Simulation summary

KCaTa2O6 in Fm-3m (in the unit cell of KBaTa2O6) was studied in DFT (PBEsol), where its Hill-averaged Poisson ratio equals 0.268, its longitudinal wave velocity of the polycrystalline aggregate equals 6.690 km/s, its transverse wave speed c_T in a polycrystalline solid equals 3.769 km/s and its Debye temperature from elastic constants equals 529.4 K.
Nb2MoPt in P4/mmm was studied in r2SCAN meta-GGA, where its electronic DOS in a window of about ±0.2 eV centered on the Fermi energy equals 0.868 states/eV per atom and its average band velocity magnitude at E_F equals 4.039 10⁵ m/s.
Within HSE06 hybrid DFT, HfNi2Al5 in I4/mmm (under biaxial strain of -4.5% in the (001) plane) is found to have a calculated bandgap energy of 0.00 eV.
Within DD-r2SCANH, ordered Sc0.6Ga0.4N in I-4m2 is found to have a calculated bandgap energy of 3.50 eV.
Within AM05, Hf4MgN2Te in P-6m2 (remark: doubtful: it includes the strain energy of another functional's geometry) is found to have a formation enthalpy of -1.08 eV/atom.
TiTa2W4 in C2/m was studied in vdW-DF2, where its electronic DOS in a window of about ±0.2 eV centered on the Fermi energy equals 0.773 states/eV per atom.
Within PBE0, ordered Hf0.5Ti0.5O2 in P-4m2 is found to have a calculated smallest direct gap of 4.701 eV.
C5H8Cl8Ta2O5 in P21/c was studied in DD-r2SCANH, where its calculated bandgap energy equals 5.60 eV.
CuAgSn6 in R-3 was studied in DFT (PBEsol), where its mass density equals 7.666 g/cm^3, its mean NN distance equals 2.646 Å, its lattice constant a equals 6.559 Å, its c-axis length equals 15.41 Å and its mean distance d_avg of the 6 nearest atoms from the Ag site equals 2.802 Å.
CaIn2PbCl6 in R3 was studied in HSE06 hybrid DFT, where its m_e* equals 1.25 m_e.
V15Co in Cmmm was studied in DFT (PBEsol), where its bulk modulus K equals 203 GPa. In experiments on V0.9375Co0.0625 (alloy, Im-3m), the bulk modulus is 173 GPa (ultrasonic pulse-echo).
TiAg5 in Cmmm was studied in r2SCAN meta-GGA, where its electronic DOS in a window of about ±0.2 eV centered on the Fermi energy equals 0.515 states/eV per atom, its near-E_F spin polarization equals 18.99 % and its maximum spin magnetic moment on a single atom equals 1.295 μ_B.